{"formula": "V₂S₃Se", "case": "2D slab, ε_biax = +1% in plane", "xc": "r2SCAN+rVV10", "largest local spin magnetic moment μ_spin [μ_B]": 1.099}
{"formula": "ReMoO6", "sg": "P4/mmm", "case": "-2% biaxial strain in the (001) plane", "xc": "LDA", "lattice parameter a [Å]": 5.187, "lattice constant c [Å]": 3.752, "theoretical density [g/cm^3]": 6.221, "mean nearest-neighbor separation [Å]": 1.835, "distance from Re to its farthest first-shell neighbor [Å]": 1.876, "out-of-plane strain ε_⊥ for the (001) orientation [%]": 0.332}
{"formula": "InScAl₂N₄", "sg": "Cm", "xc": "GGA-PBEsol", "ΔE_f [eV per atom]": -1.10}
{"formula": "Pb₂SnZr₃O₉", "sg": "P3̄m1", "xc": "GGA-PBEsol", "minimum optical phonon frequency ω_min at the Γ point (imaginary modes negative) [cm-1]": -150.5}
{"formula": "NbP", "sg": "P-6m2", "xc": "GGA-PBE", "mean atomic volume [Å^3/atom]": 16.2}
{"formula": "Ti", "sg": "Fm-3m", "case": "+1.5% biaxial strain in the (110) plane", "xc": "LAK", "mean density of states in a window of roughly ±0.2 eV centred on E_F [states/eV per atom]": 1.437, "average electron speed at the Fermi level [10⁵ m/s]": 3.480}
{"formula": "Heusler Ni2MnSn", "sg": "Fm-3m", "xc": "PW91", "mean density of states in a window of roughly ±0.2 eV centred on E_F [states/eV per atom]": 0.652, "average electron speed at the Fermi level [10⁵ m/s]": 4.458, "degree of spin polarisation around E_F [%]": -28.90, "largest local spin magnetic moment μ_spin [μ_B]": 3.389}
{"formula": "InCuH₂O₂", "sg": "P4̄m2", "case": "6 GPa", "xc": "BLYP", "remark": "doubtful", "mean density of states in a window of roughly ±0.2 eV centred on E_F [states/eV per atom]": 0.109}
{"formula": "CdO (cadmium oxide)", "sg": "P4₂/mnm", "experimental value": "CdO (rock-salt, Fm-3m): density = 8.15 g/cm³", "xc": "LDA", "theoretical density [g/cm^3]": 6.494, "mean nearest-neighbor separation [Å]": 2.139, "lattice parameter a [Å]": 6.027, "lattice constant c [Å]": 3.616, "mean Cd-site bond distance (CN = 4) [Å]": 2.172}
{"formula": "Co₂AgCu₃", "sg": "Pm", "xc": "MACE-MPA-0 (machine-learned potential)", "remark": "without LO-TO splitting", "highest Γ-point phonon frequency [cm-1]": 258}
{"formula": "cubic STO", "case": "+2.4% [111] uniaxial strain", "experimental value": "unstrained SrTiO3 (cubic perovskite, Pm-3m): band gap = 3.2 eV", "xc": "PBE0", "computed bandgap [eV]": 3.92}
{"formula": "pyrochlore bismuth pyrotitanate", "xc": "LAK", "effective mass of electrons [mₑ]": 1.16}
{"formula": "CsZn₂Al₂", "sg": "I4/mmm", "xc": "PBE+D3(BJ)", "mean density of states in a window of roughly ±0.2 eV centred on E_F [states/eV per atom]": 0.665}
{"formula": "NbWAl₁₀", "sg": "R3̄", "case": "+1% [0001] uniaxial strain", "xc": "GGA-PBEsol", "mean atomic volume [Å^3/atom]": 15.7}
{"formula": "MgCdHg₃ZnTe₆", "sg": "P1", "case": "+3.6% [010] uniaxial strain, lateral dimensions fixed", "xc": "LDA", "strain-induced change in total energy [meV atom⁻¹]": 8.254, "stress along the uniaxial loading direction (positive for tension) [GPa]": 2.271}
{"formula": "In2Ga3P5", "sg": "C2", "xc": "GGA-PBEsol", "effective mass of electrons [mₑ]": 0.07}
{"formula": "ZnLa2O4", "sg": "I4/mmm", "case": "+3.38% shear strain between [110] and [001]", "xc": "GGA-PBEsol", "remark": "doubtful", "direction-averaged hole mass m_h (harmonic mean) [mₑ]": 0.674}
{"formula": "Se (selenium)", "sg": "P3₁21", "experimental value": "smallest direct gap = 1.95 eV (at an unstated temperature)", "xc": "HSE06", "computed smallest direct gap [eV]": 1.189}
{"formula": "WVO₄", "sg": "Cmmm", "xc": "GGA-PBEsol", "magnetic moment [μB/atom]": 0.34}
{"formula": "MoMn₃Zn₄", "sg": "P4/mmm", "xc": "r²SCAN", "magnetic moment [μB/atom]": 1.32}
{"formula": "Y2Sc3N5", "sg": "C2/m", "case": "+1.5% biaxial strain in the (001) plane", "xc": "GGA-PBEsol", "mean atomic volume [Å^3/atom]": 12.8}
{"formula": "Ti₃MoSi₄", "sg": "Pmmm", "case": "biaxially strained by -1.5% in the (010) plane", "xc": "r²SCAN", "computed bandgap [eV]": 0.00}
{"formula": "CdMg3O4", "sg": "Cm", "xc": "PW91", "computed bandgap [eV]": 1.78}
{"formula": "GePb₅C₅Sn", "sg": "Cm", "case": "biaxially strained by +3% in the (001) plane", "xc": "PET-OMAD-S (machine-learned potential)", "strain-induced change in total energy [meV atom⁻¹]": 18.29, "average in-plane stress (tensile positive) [GPa]": 4.790}
{"formula": "Mg2STe", "sg": "P3m1", "xc": "PET-MAD-S 1.6 (machine-learned potential)", "mean atomic volume [Å^3/atom]": 27.8}
{"formula": "TaSi₂C₃", "sg": "P3m1", "xc": "GGA-PBEsol", "mean density of states in a window of roughly ±0.4 eV centred on E_F [states/eV per atom]": 0.262}
{"formula": "SrPbZr₂O₆", "sg": "I4̄2m", "case": "biaxially strained by +1.5% in the (001) plane", "xc": "MACE-MPA-0 (machine-learned potential)", "mean atomic volume [Å^3/atom]": 14.8}
{"formula": "cubic GeTe", "sg": "Fm-3m", "experimental value": "GeTe (amorphous): optical gap = 0.5 eV (300 K, photon energy where absorption coefficient is 100 cm-1, optical absorption)", "xc": "HSE06", "computed bandgap [eV]": 0.35}
{"formula": "Ni₂GeO₄ (nickel germanate)", "sg": "Fd3̄m", "case": "biaxially strained by +0.75% in the (001) plane", "experimental value": "unstrained Ni2GeO4 (cubic, Fd-3m): ordered moment = 2.2 μB (for Ni, 4.2 K)", "xc": "LDA", "largest local spin magnetic moment μ_spin [μ_B]": 1.528}
{"formula": "HfTi₃V₂N₆", "sg": "Pmm2", "xc": "rSCAN", "mean density of states in a window of roughly ±0.4 eV centred on E_F [states/eV per atom]": 0.539}
{"formula": "Ca2FeMoBi4", "sg": "P-4m2", "xc": "GGA-PBE", "mean atomic volume [Å^3/atom]": 26.6}
{"formula": "GeSi3O8", "sg": "P2/m", "case": "+2% biaxial strain in the (010) plane", "xc": "GGA-PBEsol", "computed smallest direct gap [eV]": 3.595}